monoclinic Cu2CdSnO4 (copper cadmium tin oxide) (C2/m), -0.75% biaxial strain in the (001) plane / MACE-MPA-0 (machine-learned potential) / elastic strain energy 1.023 meV/atom / ⟨σ_∥⟩ (tension positive) -1.485 GPa
TaW3 (Ama2) / PET-MAD-S 1.6 (machine-learned potential) / average volume per atom 16.7 Å³/atom
CrB-type calcium monosilicide (Cmcm), -1% uniaxial strain along [010] / SevenNet-l3i5 (machine-learned potential) / average volume per atom 23.7 Å³/atom; vs measured: unstrained CaSi (Cmcm): volume = 24.22 Å³/atom (diffraction)
Cd3CTe (Pmmm), at 2 GPa / revTPSS / DOS within ~0.2 eV of E_F 0.226 states/eV per atom
monoclinic TaWC (tantalum tungsten carbide) (C2/m) / MACE-MPA-0 (machine-learned potential) / wavenumber of the lowest-lying optical phonon at the Brillouin zone centre (negative if imaginary) 93.44 1/cm
CuAu-ordered AlAs2Ga, +3% uniaxial strain along [100], other dimensions held / DFT (LDA) (remark: doubtful) / m_e* 0.14 m0
tetragonal InAl7N8 (indium aluminum nitride) (P4/mmm) / HSE06@PBE / calculated band gap 3.59 eV
CuBiS2 (I-42d), on the lattice of CuInS2 / DFT (PBE) (remark: doubtful: the gap is so narrow that the bands may be crossed or inverted) / calculated band gap 0.03 eV; vs measured: unstrained CuBiS2 (Pnma): band gap = 1.65 eV (approximate value)
hcp cobalt metal (P63/mmc), +0.8% biaxial strain in the (0001) plane / PW91 (remark: doubtful) / average band velocity magnitude at E_F 3.317 10⁵ m/s
TlBr (thallous bromide), 2D sheet, +1.6% biaxial strain in its plane / PET-OMAD-S (machine-learned potential) (remark: without LO-TO splitting) / top zone-centre optical mode 111 1/cm
Cd2SeTe (P-4m2), +1% biaxial strain in the (001) plane / DFT (PBEsol) / wavenumber of the lowest-lying optical phonon at the Brillouin zone centre (negative if imaginary) 39.12 1/cm
HfZr5N6 (P-6m2), +2.4% biaxial strain in the (11-20) plane / PET-OMat-S (machine-learned potential) / average volume per atom 12.5 Å³/atom
monoclinic PtS2Se2Ti (Pm) / HSEsol / calculated direct band gap 1.039 eV
orthorhombic VWO5 (vanadium tungsten oxide) (Pmn21) / hybrid DFT (HSE06) / max. atomic spin moment m_s 1.010 μB
monoclinic InGa5N6 (indium gallium nitride) (Cm), +3% uniaxial strain along [001], other dimensions held / WC / calculated band gap 0.94 eV
rhombohedral As2Ga5P3 (R3m) / PET-OMat-S (machine-learned potential) / average volume per atom 22.0 Å³/atom